According to r2SCAN+rVV10, the (110) surface of K2BaTe2 (Pnma) has an ionization energy of 2.64 eV.
According to r2SCAN+rVV10, LuHfPt2 (Pmmn) has a density of 15.92 g/cm³, an energy above competing phases of 28 meV/atom, a cohesive energy of 7.14 eV/atom and a states at Fermi level of 0.51 per eV per atom.
At the HSE06, with the vacuum from r2SCAN+rVV10 level, the (0001) surface of HgCl2 (P-3m1) shows an ionisation energy by HSE06 of 8.48 eV and an electron affinity by HSE06 at the most stable face of 5.16 eV.
At the r2SCAN+rVV10 level, a (100)-oriented CsBe2AlS4 surface (Ima2) shows a surface energy of 0.33 J/m2.
At the DFT code (PBE) level, Pt/Pd/Rh(111) at −1.2% strain, 150 °C shows a d-band centre of -2.48 eV, a lowest exchange energy with the second layer of 0.07 eV, a M-CO stretch of atop CO of 484 cm⁻¹, a desorption temperature of 416 K and a CO coverage of 0.29 ML.
At the DFT code (PBE-D4) level, Mg(fluoropyrazine)[Pt(CN)4] at −1.1% strain shows a binding of SO2 of 68.8 kJ/mol, a binding of CO2 of 38.8 kJ/mol, a density of 1.76 g/cm³ and a largest sphere that passes of 3.9 Å.
According to PBE, CaSb2 (P21/m) has a calculated band gap of 0.00 eV. In the lab, CaSb2 (P21/m) shows a band gap of 0 eV (a metal, no gap).
At the HSE06 level, ZrSnSe3 (Pnma) shows a calculated least direct gap of 1.19 eV. In the lab, it shows a band gap of 1.07 eV (orthorhombic needle-like phase, powder, diffuse reflectance).
At the DFT code (PBEsol) level, HfO2: monoclinic HfO2 with 3 H added, in charge state +1, structure 271540 shows an energy from the start of 0.16 eV.
At the the study of a defect (r2SCAN+rVV10, against HSE06's band edges, with one trapped carrier's self-interaction removed) level, Li on the Mg site (LiMg) in Li2MgS2 (P-3m1) shows a defect's formation energy in mid-gap, under the growth that favours it of -0.70 eV.
According to Quantum ESPRESSO (PBE, equivalent core), the H–Si(μ-S)Si–CCH surface dimer (strain ε = +1%) has a Si 2p shift of the right atom of 1.06 eV.
According to PET-MAD corrected by r2SCAN, by classical dynamics, KCu3S2 (C2/m) (element: Cu, temperature: 600, vacancies: 0) (remark: the mean slope of a curved Arrhenius plot) has an activation energy of Cu's diffusion in the perfect crystal, in dynamics under a potential corrected by DFT of 0.82 eV.
According to r2SCAN+rVV10, a (111)-oriented V2ReTc surface (Fm-3m) has a surface energy of 3.92 J/m2.
At the r2SCAN level, Mn2NiGe2 (P-6m2) shows an energy above competing phases of 18 meV/atom and a states at Fermi level of 0.15 per eV per atom.
At the vdW-DF3-opt2 level, GeS (Pca21) shows a volume of 20.8 Å³/atom. Experiment gives GeS (Pnma) a volume of 20.48 Å³/atom (diffraction).
According to our DFT code (PBEsol), Si: silicon with 2 C and 1 Ni added, and 1 Si removed, structure b342d0 has an energy from the start of -2.28 eV.
According to r2SCAN, LiYF4 (I41/a) has a hole self-trapping energy of 1.87 eV and a depth of the self-trapped hole's level of 5.27 eV.
At the BEEF-vdW level, Li2MgO2 (P-3m1) shows a density of 2.63 g/cm³.
At the r2SCAN level, SmPdAu2 (Pmmn) (remark: 4f moments left out) shows a net magnetic moment of 0.00 μB/atom.
At the r2SCAN+rVV10 level, the (001) surface of CsZr2TeS3 (I4/mmm) shows a surface energy of 0.15 J/m2.
At the PBEsol level, fluorine on the (111) surface of germanium (remark: counted from the hydrogen-terminated face) shows an added surface stress of -0.922 N/m.
At the r2SCAN+U level, K4FeCrO8 (Cm) shows a calculated least direct gap of 2.18 eV.
At the r2SCAN level, a (0001)-oriented Hf2Sn2N surface (P-3m1) shows a surface energy of 0.13 J/m2.
At the r2SCAN with broken-symmetry determinants level, the ClV⁺ center in 3C-SiC under (+0.5, −0.5, +0.5)% strain shows a zero-spin state above the triplet of 0.17 eV.